According to PBEsol, zinc-blende BP has a density of 3.004 g/cm³, a mean distance to the nearest neighbour of 1.958 Å, a lattice constant a of 4.521 Å and a mean distance from the B site to its 4 nearest neighbours of 1.958 Å. As measured, it has a density of 2.97 g/cm³ (cubic) and a = 4.538 Å.
According to PBEsol, Ca2PI (R-3m) has an energy of formation of -1.51 eV per atom.
At the GFN1-xTB (tight binding) level, rock-salt AgCl (relaxed from the rocksalt structure) shows a volume of 21.7 Å³ per atom. Experiment gives AgCl (Fm-3m) a volume of 21.33 Å³/atom (diffraction).
According to PBE, Ir has a density of states within about 0.4 eV of the Fermi level of 0.989 states/eV per atom.
According to PBEsol, cubic RuSe₂ has a calculated band gap of 0.16 eV. When it is measured, the band gap is 0.9 eV.
At the PET-OMAD-S (machine-learned potential) level, A15 Ta3Au (Pm-3n) shows a longitudinal speed of sound in a polycrystal of 4.013 km/s, a transverse speed of sound in a polycrystal of 1.958 km/s and an elastic Debye temperature of 253.0 K.
At the r2SCAN level, cubic Na3SbSe4 (I-43m) (+1.5% biaxial strain in the (001) plane) (remark: doubtful) shows a strain normal to the (001) plane of -1.378 %.
At the PBEsol level, rorisite (CaFCl) (+1.5% isotropic strain within the (001) plane) shows a lowest optical phonon at the zone centre (negative if imaginary) of 129.1 cm⁻¹, a mean lattice thermal conductivity at 300 K of 2.815 W/(m K), a lattice thermal conductivity across the c axis at 300 K of 3.274 W/(m K), a lattice thermal conductivity along the c axis at 300 K of 1.899 W/(m K) and a mean lattice thermal conductivity at 300 K with a single isotope of each element of 2.839 W/(m K).
At the PBE level, Al (P = 6 GPa) shows a volume of 15.4 Å³ per atom. Experiment gives Al (Fm-3m) at ambient pressure a volume of 16.60 Å³/atom (diffraction).
According to PBEsol, Pb₂SnS₂Se (I4/mmm) (remark: without LO-TO splitting) has a top optical phonon of 168 cm⁻¹.
According to PBEsol, LiMg₂P₂ (I4/mmm) has a resistivity times mean free path, ρλ (along c) of 17.45 10⁻¹⁶ Ω m².
At the PBEsol level, Cu3Au-type PtCu₃ (P = 9 GPa) shows a Drude plasma energy (mean over directions) of 6.785 eV and a resistivity times mean free path, ρλ (mean over directions) of 8.270 10⁻¹⁶ Ω m².
According to PET-OMAD-S (machine-learned potential), ordered Ga₀.₇₅Al₀.₂₅P (P4̄m2) has a bulk modulus of 79 GPa.
According to PBEsol, ZrPtGe (F-43m) has a lattice constant a of 6.133 Å, a density of 10.33 g/cm³, a mean distance to the nearest neighbour of 2.656 Å, a shortest distance from Ge to its first shell of neighbours of 2.656 Å and a longest distance from Ge to its first shell of neighbours of 2.656 Å.
According to PET-OMAD-S (machine-learned potential), HfCu₂In (Fm3̄m) has a shear modulus (Hill average) of 48.40 GPa, a Young's modulus (Hill average) of 128.7 GPa, an elastic constant C11 of 163.2 GPa, an elastic constant C12 of 107.2 GPa, an elastic constant C44 of 69.84 GPa and a Poisson's ratio (Hill average) of 0.330.
According to PBEsol, NiAs-type PdSb (+2% isotropic strain within the (0001) plane) has a lattice constant a of 4.169 Å, a lattice constant c of 5.464 Å, a density of 9.213 g/cm³, a mean distance to the nearest neighbour of 2.750 Å, a shortest distance from Sb to its first shell of neighbours of 2.768 Å and a longest distance from Sb to its first shell of neighbours of 2.768 Å. In the lab, unstrained PdSb (NiAs type, P63/mmc) shows a = 4.078, c = 5.593 Å (298 K). In the lab, unstrained PdSb (sudburyite, P63/mmc) shows a density of 9.41 g/cm³ (calculated from X-ray cell).